Calculated properties

Calculations on GeSi$_{5}$C$_{5}$Sn (#6) (ε$_{biax}$ = -1% in the (001) plane) with PBE+D3(BJ) yield a volume of 12 Å^3/atom.
With PET-OMat-S (machine-learned potential), we obtain for WSiC$_{2}$ (#186) (ε$_{biax}$ = -3% in the (11$\bar{2}$0) plane) a total energy per atom referenced to zero strain of 27.68 meV per atom and an avg. in-plane stress (+ = tension) of -12.62 GPa.
With PBEsol, we obtain for Al$_{3}$ScO$_{6}$ (#146) a Hill-averaged shear modulus G$_{H}$ of 119.7 GPa, an aggregate Young's modulus Y (VRH) of 303.6 GPa, a C$_{11}$ of 410.1 GPa, a C$_{12}$ of 171.3 GPa and a C$_{13}$ of 115.1 GPa.
Calculations on TiSiC$_{2}$ (#186) (ε$_{biax}$ = +1.5% in the (0001) plane) with HSE06 yield a computed E$_{gap}$ of 1.9 eV.
Calculations on Pd (palladium) with PBE yield a density of electronic states g(E) within roughly 0.2 eV on either side of the Fermi level of 2.248 states/eV per atom, a mean Fermi velocity ⟨v$_{F}$⟩ of 2.745 10⁵ m/s, a Hill-averaged shear modulus G$_{H}$ of 42.33 GPa, an aggregate Young's modulus Y (VRH) of 117.2 GPa, a C$_{11}$ of 199.0 GPa and a C$_{12}$ of 153.2 GPa. In experiments on it, the shear modulus is 44.1 GPa (polycrystal, 293 K), the Young's modulus is 117 GPa (cold worked), the C11 is 227.1 GPa (single crystal, 300 K) and the C12 is 176.1 GPa (0 K, adiabatic).
With LAK, we obtain for AgAl (R-3m) (started as R-3m) (remark: doubtful) a mean Fermi velocity ⟨v$_{F}$⟩ of 9.230 10⁵ m/s.
With PBE, we obtain for NiPtSi$_{2}$ (#26) (+2% strain along the [010] axis, no transverse cell relaxation) a mean nearest-neighbor separation of 2.353 Å, a min. Pt–1NN distance of 2.404 Å and a largest Pt–ligand distance in the first coordination shell of 2.876 Å.
With r²SCAN, we obtain for Zr$_{2}$Hf$_{2}$CN$_{3}$ (#166) an a-axis lattice constant of 3.240 Å, a c-axis lattice parameter of 31.75 Å, a density of 10.24 g cm⁻³ and a mean nearest-neighbor separation of 2.283 Å.
Calculations on NbBa$_{2}$BiO$_{6}$ (#123) with PBEsol yield a volume of 16 Å^3/atom.
With PBE, we obtain for CrKSe$_{2}$ (#166) (+1.5% biaxial strain parallel to (0001), zero out-of-plane strain) a highest spin magnetic moment among all atomic sites of 3.065 μB, a total energy per atom referenced to zero strain of 3.508 meV per atom and an avg. in-plane stress (+ = tension) of 1.595 GPa.
With EAM (force field), we obtain for WTi (#65) (ε$_{biax}$ = +3% in the (010) plane) a lowest Γ-point phonon frequency excluding acoustic modes (imaginary reported as negative) of 102.9 cm⁻¹.
With PBE, we obtain for InMnO3 (P63/mmc) (spins alternating (0001) planes) a density of electronic states g(E) within roughly 0.2 eV on either side of the Fermi level of 0.174 states/eV per atom and a highest spin magnetic moment among all atomic sites of 3.451 μB. In experiments on InMnO3 (P63cm), the ordered moment is 3.25 μB (for Mn, at 1.5 K, by neutron diffraction, on a powder).
Calculations on Pd2Pb3 (P-3m1) with PBEsol yield a density of 11.98 g cm⁻³, a mean nearest-neighbor separation of 2.890 Å, an a-axis lattice constant of 4.667 Å, a c-axis lattice parameter of 6.134 Å and a first-shell ⟨d⟩ at the Pb site of 3.120 Å.
With PBE, we obtain for VMo$_{2}$WSe$_{8}$ (#187) (ε$_{biax}$ = +1% in the (0001) plane) a magnetic moment per atom of 0.1 μB per atom.
Calculations on ordered Ga$_{0.25}$Al$_{0.75}$Sb (#160) (ε$_{biax}$ = -1.5% in the (0001) plane) with PBE yield a volume of 30 Å^3/atom.
With PBEsol, we obtain for Zr5Al2C3 (R-3m) (-4.5% biaxial strain in the (0001) plane) an ε$_{⊥}$ (normal to the (0001) plane) of 2.922 %.